At the GGA-PBE level, RbC8 in Fddd (remark: doubtful) shows a N(E) within ~0.4 eV of E_F of 0.188 states/eV per atom.
At the GGA-PBE level, Nd2SbO2 in No. 139 (ε_biax = +2% in the (110) plane) (remark: doubtful: the cell may not be fully relaxed) shows a mean in-plane stress (negative in compression) of 1.896 GPa.
At the GGA-PBEsol level, MgHgSeTe in No. 160 (remark: doubtful: the gap is so narrow that the bands may be inverted) shows a reciprocal of the direction-averaged inverse hole effective mass of 0.078 m0.
At the GGA-PBE level, a two-dimensional crystal of Sb2SeTe2 shows a lowest ω_opt(Γ) (< 0 if imaginary) of 46.06 1/cm.
According to GGA-PBE, the ruthenium silicide RuSi2 in No. 225 has a volume of 15.3 Å^3/atom.
At the PET-OMat-S (machine-learned potential) level, PbHgS2 in I4/mcm shows a volume of 23.5 Å^3/atom.
According to GGA-PBE, Ta5MoN6 in P-6m2 (+1.2% biaxial strain in the (0001) plane) has a N(E) within ~0.4 eV of E_F of 0.174 states/eV per atom.
In experiments on unstrained Se (P3121), the volume is 26.10 Å³/atom (diffraction). According to DFT-LDA, Se (selenium) in No. 152 (ε_biax = -2% in the (0001) plane) has a volume of 22.4 Å^3/atom.
At the r²SCAN level, GeSi3C3Sn in No. 156 shows a N(E) within ~0.2 eV of E_F of 0.195 states/eV per atom.
According to PBE0@PBE, the indium gallium aluminum antimonide InGaAl2Sb4 in No. 6 (uniaxial strain ε = -1% along [001]) has a calculated minimum direct energy gap of 1.410 eV.
According to GGA-PBE, LiRuZn2 intermetallic in No. 225 (remark: without LO-TO splitting) has a top zone-centre optical mode of 388 1/cm.
At the HSE06@PBE level, a two-dimensional crystal of SnS2 (tin disulfide) (biaxial strain ε_∥ = +0.75%) shows a calculated E_g of 2.44 eV.
According to SCAN, SnBi intermetallic in No. 225 has a volume of 31.0 Å^3/atom.
Experimentally, NbP (I41md) has a C11 of 350 GPa (tetragonal non-centrosymmetric, single crystal, 77 K, ultrasound pulse-echo) and a C33 of 270 GPa (tetragonal non-centrosymmetric, single crystal, 77 K, ultrasound pulse-echo). According to DFT-LDA, NbP (niobium phosphide) in No. 109 has a G_Hill of 117.0 GPa, a Hill-averaged Young's modulus of 296.3 GPa, an elastic stiffness c11 of 359.3 GPa, an elastic stiffness c12 of 175.1 GPa, an elastic stiffness c13 of 142.5 GPa and an elastic stiffness c33 of 283.8 GPa.
Experimentally, Rh (Fm-3m) has a bulk modulus of 282 GPa (298 K). According to SevenNet-l3i5 (machine-learned potential), fcc rhodium metal has a bulk elastic modulus of 269 GPa.
At the GGA-PBEsol level, the cesium platinum carbide Cs2PtC2 in No. 164 (uniaxial strain ε = +3% along [0001]) (remark: doubtful) shows a reciprocal of the direction-averaged inverse hole effective mass of 0.459 m0.
According to PET-MAD-S 1.6 (machine-learned potential), GaAlNAs in P3m1 (-1.6% biaxial strain in the (0001) plane) has a total energy per atom referenced to zero strain of 4.915 meV per atom and a mean in-plane stress (negative in compression) of -3.094 GPa.
At the PBEsol+D3 level, Ge3SiO8 in No. 12 (uniaxial strain ε = -0.8% along [100]) shows a calculated minimum direct energy gap of 1.861 eV.
According to DFT-LDA, SnHg2SeTe2 in No. 164 has a heat of formation of -0.18 eV/atom.
According to GGA-PBEsol, Sc12MnCoTe4 in P-62m has a volume of 20.9 Å^3/atom.
At the DFT-LDA level, GeReSe4 in P3m1 (at 1.5 GPa) shows a total magnetic moment per atom of 0.10 μB per atom.
According to PET-OMAD-S (machine-learned potential), Lu2ScGa9 in P-3m1 has a heat of formation of -0.52 eV/atom.
When unstrained ZnGa2Se4 (phase not stated) is measured, the band gap is 2.2 eV (298 K, approximate; structure uncertain). According to HSE06@PBE, ZnGa2Se4 in Ama2 (-0.5% biaxial strain in the (001) plane) has a calculated E_g of 1.75 eV.
When unstrained ReO3 (P6322) is measured, a = 4.85, c = 4.48 Å (powder X-ray diffraction). When unstrained ReO3 (Pm-3m) is measured, the density is 7.4 g/cm³. According to GGA-PBEsol, ReO3 (rhenium trioxide) in No. 182 (ε_biax = +3% in the (0001) plane) has an a-axis lattice constant of 4.993 angstrom, a cell length c of 4.352 angstrom, a crystal density of 8.278 g/cm^3, an average nearest-neighbor distance of 1.901 angstrom, a minimum distance from Re to its nearest neighbors of 1.901 angstrom and a distance from Re to its farthest first-shell neighbor of 1.901 angstrom.
At the GGA-PBEsol level, Mg2Cd2SeTe3 in No. 42 shows a heat of formation of -0.66 eV/atom.
According to GFN1-xTB (tight binding), hcp copper (remark: without LO-TO splitting) has a top zone-centre optical mode of 149 1/cm.
At the HSE06@PBE level, the tungsten molybdenum oxide WMoO6 in No. 103 (under an applied pressure of 2.5 GPa) shows a calculated minimum direct energy gap of 2.513 eV.
According to GGA-PBEsol, Ti2NbMoAl12 in Pmmm (-1% biaxial strain in the (100) plane) has a volume of 15.2 Å^3/atom.
According to GGA-PBEsol, the gallium indium antimonide GaIn3Sb4 in No. 38 has a crystal density of 5.650 g/cm^3, an average nearest-neighbor distance of 2.740 angstrom, an a-axis lattice constant of 4.540 angstrom, a b of 9.090 angstrom, a cell length c of 12.84 angstrom and an In-site bond length averaged over the 4 nearest neighbours of 2.809 angstrom.
As measured, CdS (P63mc) has a volume of 25.12 Å³/atom (diffraction). At the SevenNet-0 (machine-learned potential) level, wurtzite cadmium sulphide shows a volume of 26.3 Å^3/atom.
According to GGA-PBEsol, ZnSe in P63mc (on the lattice of ZnS) has an elastic stiffness c33 of 186.7 GPa and an elastic stiffness c44 of 17.89 GPa.
According to HSE06@PBE, the silver selenide AgSe in No. 62 (using the AgTe cell parameters) has a calculated E_g of 1.08 eV.